Ga4CN2O (I-42m) by PET-OMAD-S (machine-learned potential) → lattice thermal conductivity at room temperature, averaged over x, y and z 50.28 W/(m K), phonon thermal conductivity κ_ph in the plane normal to c at room temperature 49.96 W/(m K), lattice contribution to the c-axis thermal conductivity at room temperature 50.93 W/(m K), κ_l,avg (300 K, no isotope scattering) 52.10 W/(m K)
2H-SnS2 (P-3m1) by PET-OMAD-S+D3(BJ) (machine-learned potential) → lattice thermal conductivity at room temperature, averaged over x, y and z 9.954 W/(m K), phonon thermal conductivity κ_ph in the plane normal to c at room temperature 13.56 W/(m K), lattice contribution to the c-axis thermal conductivity at room temperature 2.750 W/(m K), κ_l,avg (300 K, no isotope scattering) 10.23 W/(m K) [measured: SnS2 (P-3m1): thermal conductivity 3.45 W/(m K) (nanostructure, 16 nm, in the basal plane, 295 K, microfabricated thermoelectric measurement platform)]
ordered Ge0.5Si2.5N4 (#216), uniaxially strained by -1.6% along [111] by PET-OMat-S (machine-learned potential) → lattice thermal conductivity at room temperature, averaged over x, y and z 72.43 W/(m K), phonon thermal conductivity κ_ph in the plane normal to c at room temperature 72.17 W/(m K), lattice contribution to the c-axis thermal conductivity at room temperature 72.96 W/(m K), κ_l,avg (300 K, no isotope scattering) 77.77 W/(m K)
zinc-blende ZnO by r2SCAN (remark: doubtful) → lattice thermal conductivity at room temperature, averaged over x, y and z 53.58 W/(m K), κ_l,avg (300 K, no isotope scattering) 60.27 W/(m K) [measured: ZnO (P63mc): thermal conductivity 0.6 W/(cm K)]